Computed values

Task: estimate the GFN1-xTB (tight binding) result for CoNiSi4 [C2/m] (+6.75% shear strain between [010] and [001]).
Answer: energy relative to the unstrained cell 6.917 meV/atom and shear stress 2.421 GPa

Task: estimate the MACE-MPA-0 (machine-learned potential) result for cubic MnNi3 [Pm-3m, no. 221] (+1.6% biaxial strain in the (110) plane).
Answer: volume 11.7 Å³/atom
Experiment gives unstrained MnNi3 (Pm-3m) a volume of 11.60 Å³/atom (diffraction).

Q: What does SevenNet-l3i5 (machine-learned potential) give for tetragonal bismuth vanadate [I-4m2, no. 119] (at 5 GPa)?
A: The volume is 14.2 Å³/atom.
Measurements on BiVO4 (Pbcn) at ambient pressure find a volume of 13.51 Å³/atom (diffraction).

Task: estimate the GGA-PBE result for rhombohedral ZnHfO3 [R3c, no. 161] (remark: without LO-TO splitting).
Answer: highest zone-center phonon 737 cm-1